PBEsol run on orthorhombic manganous sulfide [Cmc2_1, No. 36] finished: volume = 19.3 Å³/atom; vs experimental value: MnS (F-43m): volume = 21.95 Å³/atom (diffraction)
r²SCAN+SOC run on monoclinic VWGe4 [C2/m, No. 12] finished: volume = 14.8 Å³/atom
r2SCAN run on tetragonal ZrAg2In [P4mm, No. 99] finished: volume = 19.7 Å³/atom
PET-OMat-S (machine-learned potential) run on ZnIn2Se4 [P-42m], +1% biaxial strain in the (001) plane finished: volume = 28.6 Å³/atom; vs experimental value: unstrained ZnIn2Se4 (I-4): volume = 26.60 Å³/atom (diffraction)
PET-OMat-S (machine-learned potential) run on tetragonal W5Cr [P4/mmm, No. 123] finished: volume = 15.5 Å³/atom
PET-OMat-S (machine-learned potential) run on AgCuCdSnSe4 [I-4] finished: volume = 27.0 Å³/atom
PET-OMAD-S (machine-learned potential) run on tetragonal Sc3Y2N5 [I4/mmm, No. 139] finished: volume = 12.5 Å³/atom
LDA run on GaIn2BAs4 [P3m1] finished: volume = 22.5 Å³/atom